DFT results

| formula | symmetry | system | functional | V/N [A^3/atom] | experimental value |
|---|---|---|---|---|---|
| Ti3Pb | Cmcm | - | r²SCAN | 18 | - |
| cubic BaIn2 | #227 | - | SevenNet-0 (machine-learned potential) | 33 | - |
| hexagonal lithium peroxide | #194 | - | PBEsol | 8 | volume = 8.37 Å³/atom (diffraction) |
| tetragonal Mg2Rh2P | #127 | - | TM | 16 | - |
| hexagonal Y2AgAuTe | #187 | under 3 GPa pressure | WC | 25 | - |
| tetragonal TiRhCo2 | #139 | under 4.5 GPa pressure | r²SCAN | 12 | - |
| tetragonal MgYSc2O | #123 | - | MS-PBEl | 20 | - |
| Ca2PF | Pmmn | - | HSE06 | 21 | - |
| cubic Cs2NaAsBr6 | #225 | - | SevenNet-0 (machine-learned potential) | 36 | - |
| tetragonal Ta4W3 | #139 | - | HSE06 | 17 | - |
| orthorhombic LiCu3 | #25 | - | optB88-vdW | 12 | - |
| tetragonal NaMnSb | #129 | -0.5% [100] uniaxial strain | HSE06 | 27 | - |
| orthorhombic Rb2AuBr3Cl | #38 | - | HISS | 37 | - |
| tetragonal Ba2MgF6 | #139 | (001) in-plane biaxial strain of +0.75% | PBEsol+D3 | 15 | - |
| rhombohedral V2SbS | #160 | - | PBEsol | 16 | - |
| tetragonal YbNi2Si2 | #139 | - | PBEsol | 14 | - |